ordered GaP0.5As0.5 (space group Pmn21), (001) plane strained biaxially by +2%; DFT-r2SCAN; static dielectric constant: 13
MgNa2C2O6 (space group R-3), P = 5 GPa; DFT-PBE; static dielectric constant: 6
rock-salt AlN; DFT-PBE; static dielectric constant: 20; vs measured: AlN (wurtzite, P63mc): static permittivity 8.8
SnS (space group Pnma), -1.6% biaxial strain in the (010) plane; DFT-PBEsol (remark: doubtful); static dielectric constant: 53; vs measured: unstrained SnS (orthorhombic, distorted NaCl, Pnma): static permittivity 32
LiAlO2 (space group P41212), +0.8% biaxial strain in the (001) plane; DFT-PBEsol; static dielectric constant: 6
ordered Hf0.5Zr0.5O2 (space group Cmmm), (001) plane strained biaxially by -3%, remaining dimensions unchanged; DFT-PBEsol; static dielectric constant: 28; vs measured: Hf0.5Zr0.5O2 (alloy, Pca21): static permittivity 33.66 (at 100 kHz, 12 nm ALD ferroelectric film between TiN electrodes, annealed at 500 °C, from butterfly-shaped voltage sweep, capacitance-voltage)
La2O2Se (space group P-3m1), +1% biaxial strain in the (10-10) plane, other dimensions held; DFT-PBEsol; static dielectric constant: 17
MgS (space group Fm-3m), on the lattice of MgSe; DFT-PBE; static dielectric constant: 53; vs measured: unstrained MgS (rock salt, Fm-3m): static permittivity 11
ZrO2 (space group P42/nmc); DFT-PBEsol (remark: doubtful); static dielectric constant: 50; vs measured: static permittivity 26 (tetragonal, ceramic, 298 K, at 100 kHz)
MgGeO3 (space group R32), at 2 GPa; DFT-PBE; static dielectric constant: 12; vs measured: MgGeO3 (Pbca) at ambient pressure: static permittivity 6.8 (polycrystal, microwave dielectric measurement)
TiSiO4 (space group F-43m), at 6 GPa; DFT-PBEsol; static dielectric constant: 5; vs measured: Ti0.5Si0.5O2 (alloy): static permittivity 23 (sol-gel film calcined at 600 C, 0.5 kHz to 13 MHz, approximate)
hexagonal Li3P (space group P63/mmc); DFT-PBEsol; static dielectric constant: 12
Ga4ZnCdO8 (space group F-43m); DFT-PBEsol; static dielectric constant: 12
O3-type CoNaO2; DFT-PBEsol (remark: doubtful); static dielectric constant: 11
TiO2 (space group I-42d), in the SnO2 lattice; DFT-PBEsol; static dielectric constant: 7; vs measured: unstrained TiO2 (phase not stated): static permittivity 96 (ceramic, at 6 GHz, ±5%)
ordered Sn0.75Si0.25C (space group P-43m), (001) plane strained biaxially by +1.6%; DFT (LDA); static dielectric constant: 13